PdAsBr (P212121) / PBEsol (remark: doubtful: it includes the strain energy of another functional's geometry) / formation enthalpy -0.19 eV atom⁻¹
triclinic ordered ZrBr$_{3.5}$Cl$_{0.5}$ (No. 1) / LDA / formation enthalpy -1.86 eV atom⁻¹
ferroelectric lithium niobate / PBE / formation enthalpy -2.57 eV atom⁻¹ [measured: formation enthalpy -1365.2 kJ/mol (hexagonal, 298 K)]
monoclinic SnGe$_{2}$SeTe$_{2}$ (No. 8) / PW91 (remark: doubtful: it includes the strain energy of another functional's geometry) / formation enthalpy -0.17 eV atom⁻¹
ZrSnO4 (I41/amd) / r2SCAN (remark: doubtful: it includes the strain energy of another functional's geometry) / formation enthalpy -2.59 eV atom⁻¹
orthorhombic WCoP (No. 62) / LDA (remark: doubtful: it includes the strain energy of another functional's geometry) / formation enthalpy -0.59 eV atom⁻¹
LuBa2Cu3O6 (P4/mmm) / r2SCAN / formation enthalpy -2.10 eV atom⁻¹
lithium-intercalated graphite (LiC$_{6}$) / PBEsol / formation enthalpy -0.05 eV atom⁻¹
monoclinic ordered Sn$_{0.5}$Ge$_{0.5}$Se$_{0.5}$S$_{1.5}$ (No. 6) / r2SCAN+D3(BJ) (remark: doubtful: it includes the strain energy of another functional's geometry) / formation enthalpy -0.40 eV atom⁻¹
Hf3Zr2N5 (C2/m) / PW91 (remark: doubtful: it includes the strain energy of another functional's geometry) / formation enthalpy -1.80 eV atom⁻¹
BaMoP2O8 (C2/m) / PW91 / formation enthalpy -2.36 eV atom⁻¹
dyscrasite (Ag$_{3}$Sb) (No. 25) / r2SCAN / formation enthalpy 0.11 eV atom⁻¹ [measured: formation enthalpy 0.841 kJ/mol (298.15 K, solid-state galvanic cell)]
rhombohedral GaAlBiYO$_{6}$ (No. 146) / MACE-MPA-0 (machine-learned potential) / formation enthalpy -2.52 eV atom⁻¹
trigonal Ga$_{5}$InP$_{5}$As (No. 156) / r2SCAN / formation enthalpy -0.46 eV atom⁻¹
monoclinic ordered Cs$_{2}$Sb$_{1.5}$AsP$_{0.5}$ (No. 8) / PET-OMat-S (machine-learned potential) / formation enthalpy -0.40 eV atom⁻¹
trigonal Ga$_{2}$InScO$_{6}$ (No. 164) / PBE (remark: doubtful: it includes the strain energy of another functional's geometry) / formation enthalpy -2.16 eV atom⁻¹